PET-OMat-S (machine-learned potential) run on Al4In4Sb5As3 [No. 156] finished: average volume per atom = 31 Å³ per atom
LDA run on Sn2Ge3S2Te3 [No. 8] finished: average volume per atom = 25 Å³ per atom
r²SCAN run on rocksalt NaBr finished: average volume per atom = 26 Å³ per atom [expt.: volume = 26.64 Å³/atom (diffraction)]
MACE-MPA-0 (machine-learned potential) run on LaLuY2O6 [No. 156], -2.25% biaxial strain in the (0001) plane finished: average volume per atom = 14 Å³ per atom
rVV10 run on AuO2 [P42/mnm] (remark: doubtful) finished: average volume per atom = 12 Å³ per atom
r²SCAN run on rutile MgF2, at 2.5 GPa finished: average volume per atom = 10 Å³ per atom [expt.: MgF2 (P42/mnm) at ambient pressure: volume = 10.73 Å³/atom (diffraction)]
PBE+D3(BJ) run on 2H-PbI2 finished: average volume per atom = 42 Å³ per atom [expt.: volume = 41.79 Å³/atom (diffraction)]
PET-OMat-S (machine-learned potential) run on BiTiO3 [No. 221], at 4 GPa finished: average volume per atom = 12 Å³ per atom
GGA-PBEsol run on Ba3In2O6 [I4/mmm], -1.6% biaxial strain in the (100) plane finished: average volume per atom = 17 Å³ per atom [expt.: unstrained Ba3In2O6 (I4/mmm): volume = 17.29 Å³/atom (diffraction)]
GGA-PBE run on NaMgLaMoO6 [F-43m] finished: average volume per atom = 12 Å³ per atom
GGA-PBE run on GaAlAsSb [No. 160] finished: average volume per atom = 27 Å³ per atom
GGA-PBEsol run on Ba2LaNbO6 [C2/m] finished: average volume per atom = 16 Å³ per atom [expt.: volume = 16.10 Å³/atom (diffraction)]
GGA-PBE run on Si7C [Amm2], -3.6% biaxial strain in the (001) plane finished: average volume per atom = 17 Å³ per atom
GGA-PBEsol run on CoAg2Al3 [No. 156], no spin finished: average volume per atom = 15 Å³ per atom
GFN1-xTB (tight binding) run on InAlP2 [P-4m2] finished: average volume per atom = 24 Å³ per atom
PET-OMAD-S (machine-learned potential) run on zincblende SiGe finished: average volume per atom = 21 Å³ per atom
GGA-PBEsol run on Ca3Mn2O8 [R-3m] finished: average volume per atom = 12 Å³ per atom
GGA-PBE run on Ba2MgBr6 [No. 164] finished: average volume per atom = 35 Å³ per atom
GGA-PBEsol run on InGaScAlO6 [No. 8], -1.5% uniaxial strain along [010] finished: average volume per atom = 11 Å³ per atom
GGA-PBEsol run on BaSrRu2O6 [No. 225], -1% biaxial strain in the (111) plane finished: average volume per atom = 12 Å³ per atom
PET-OMAD-S (machine-learned potential) run on γ-TiAl [P4/mmm], at 6 GPa finished: average volume per atom = 15 Å³ per atom
SevenNet-l3i5 (machine-learned potential) run on Sc3AlO6 [No. 155] finished: average volume per atom = 11 Å³ per atom
PBEsol+D3 run on SnSiC2 [R3m] finished: average volume per atom = 13 Å³ per atom
MACE-MPA-0 (machine-learned potential) run on WNb4C5 [No. 166] finished: average volume per atom = 11 Å³ per atom